DFT results

With r²SCAN + SOC, we obtain for Rb2RaBr4 (I-42d, no. 122) a r2SCAN band gap with spin-orbit coupling of 4.80 eV.
With r²SCAN + SOC, we obtain for Na3In3HfS8 (R-3m, no. 166) a r2SCAN band gap with spin-orbit coupling of 1.86 eV.
Calculations on AgF3 (P6122, no. 178) with r²SCAN + SOC yield a r2SCAN band gap with spin-orbit coupling of 0.67 eV.
With r²SCAN + SOC, we obtain for Ba2SrS3 (P-3m1, no. 164) a r2SCAN band gap with spin-orbit coupling of 2.56 eV.
With r²SCAN + SOC, we obtain for CuInZrSe3 (Cmcm) a r2SCAN band gap with spin-orbit coupling of 0.43 eV.
With r²SCAN + SOC, we obtain for Sc2SeSBr2 (Pmm2, no. 25) a r2SCAN band gap with spin-orbit coupling of 1.87 eV.
In experiments on Ca2MgSi2O7 (P-421m), the optical gap is 7.0 eV (roughly, between 10 K and room temperature, from the excitation spectra of Eu²⁺). With r²SCAN + SOC, we obtain for Ca2MgSi2O7 (P-421m) a r2SCAN band gap with spin-orbit coupling of 5.23 eV.
Experiment gives Zn5In2S8 (P3m1) a band gap of 2.88 eV (powder, diffuse reflectance). Calculations on Zn5In2S8 (I-4m2) with r²SCAN + SOC yield a r2SCAN band gap with spin-orbit coupling of 2.00 eV.
With r²SCAN + SOC, we obtain for PbCuScSe3 (Cmcm, no. 63) a r2SCAN band gap with spin-orbit coupling of 0.72 eV.
With r²SCAN + SOC, we obtain for KNaAl2Br8 (R-3, no. 148) a r2SCAN band gap with spin-orbit coupling of 4.90 eV.
Calculations on LiAg2SbCl6 (R3, no. 146) with r²SCAN + SOC yield a r2SCAN band gap with spin-orbit coupling of 3.09 eV.
Calculations on BaC2S2O6F6 (C2/c, no. 15) with r²SCAN + SOC yield a r2SCAN band gap with spin-orbit coupling of 7.34 eV.